DFT results

When In₄SbAsP₂ [I4̄] is calculated with r2SCAN+rVV10, the mean atomic volume is 28.2 Å^3/atom.
When PdRhLaSi₂ [I4̄m2] is calculated with r²SCAN, the mean atomic volume is 17.8 Å^3/atom.
When Fe5Co9NiSi5 [P21] is calculated with r²SCAN, the mean atomic volume is 11.0 Å^3/atom.
We ran r2SCAN+rVV10 on CsSe₄S₅ [P1̄] and found that its mean atomic volume is 30.4 Å^3/atom.
We ran r²SCAN on SnB4O7 [Cc] and found that its mean atomic volume is 12.7 Å^3/atom.
We ran r²SCAN on AuBa₄AsS₃ [P6₃/mmc] and found that its mean atomic volume is 31.3 Å^3/atom.
When Ti2C [P63mc] (no spin) is calculated with r²SCAN, the mean atomic volume is 13.2 Å^3/atom.
When W₃HfNaSi₈N₁₆ [P6̄m2] is calculated with r²SCAN, the mean atomic volume is 11.5 Å^3/atom.
When CdMg₂As₂ [P4̄m2] (no spin) is calculated with r²SCAN, the mean atomic volume is 24.4 Å^3/atom.
When CoRbO₂ [I4̄2d] is calculated with HSE, the mean atomic volume is 16.3 Å^3/atom.
We ran DFT-LDA on Sc₃Y₂Si₄ [Pnma] and found that its mean atomic volume is 19.2 Å^3/atom.
When NiPt2InSb2 [P63/mmc] is calculated with r²SCAN, the mean atomic volume is 19.3 Å^3/atom.
When Ti3Re2AuHg [I4mm] is calculated with r²SCAN, the mean atomic volume is 16.2 Å^3/atom.
When AlLaN₂ [Pmmn] (no spin) is calculated with r2SCAN+rVV10, the mean atomic volume is 13.1 Å^3/atom.
We ran r²SCAN on Mo4SeS7 [P63mc] and found that its mean atomic volume is 19.4 Å^3/atom.
We ran r²SCAN on Re₅W₃Zr₄ [Amm2] and found that its mean atomic volume is 17.8 Å^3/atom.
We ran r2SCAN+rVV10 on ordered IrAs₀.₅P₁.₅ [P2₁] and found that its mean atomic volume is 15.8 Å^3/atom.
When HfPt5Sn [P4/mmm] is calculated with DFT-LDA, the mean atomic volume is 16.9 Å^3/atom.
When Ta2Te [P4/nmm] is calculated with GGA-PBEsol, the mean atomic volume is 21.2 Å^3/atom.
When Sr9Bi2Te6 [Cmc21] is calculated with r2SCAN+rVV10, the mean atomic volume is 38.7 Å^3/atom.
When VFeSi₂O₆ [Pbcn] is calculated with r2SCAN+U, the mean atomic volume is 11.3 Å^3/atom.
We ran GGA-PBEsol on AuNbTa [P4/nmm] and found that its mean atomic volume is 17.4 Å^3/atom.
When tin(II) sulfide (SnS) [P2₁3] is calculated with r²SCAN, the mean atomic volume is 27.6 Å^3/atom. Measurements on SnS (Pnma) find a volume of 24.31 Å³/atom (diffraction).
We ran r²SCAN on Be₁₂GeSi₈B₃C₉N₃ [P31m] and found that its mean atomic volume is 8.8 Å^3/atom.
We ran r²SCAN on Sr3Mg8Rh4 [Fm-3m] and found that its mean atomic volume is 21.2 Å^3/atom.
We ran r²SCAN on CdPt₄KB₂ [I4̄2m] and found that its mean atomic volume is 19.9 Å^3/atom.
We ran r2SCAN+rVV10 on AuBeAgO₄ [Cmme] and found that its mean atomic volume is 11.9 Å^3/atom.
When GdMg11Si12O36 [Pmm2] is calculated with r²SCAN, the mean atomic volume is 8.4 Å^3/atom.
We ran r²SCAN on LaGe₃ [Cmcm] and found that its mean atomic volume is 23.2 Å^3/atom.
When Ti₄Si₃As₅ [P4̄2m] is calculated with r²SCAN, the mean atomic volume is 15.9 Å^3/atom.
When Cu₆AgCa₇O₁₂Cl₄ [Amm2] is calculated with r2SCAN+rVV10, the mean atomic volume is 13.4 Å^3/atom.
When Ba6Ga12O23(O2) [C2] is calculated with r²SCAN, the mean atomic volume is 15.6 Å^3/atom.